Calculated properties

Experimentally, Er (P63/mmc) has a volume of 30.64 Å³/atom (diffraction). With r2SCAN, we obtain for hexagonal Er (space group P63/mmc, No. 194) an average volume per atom of 31.2 A^3/atom.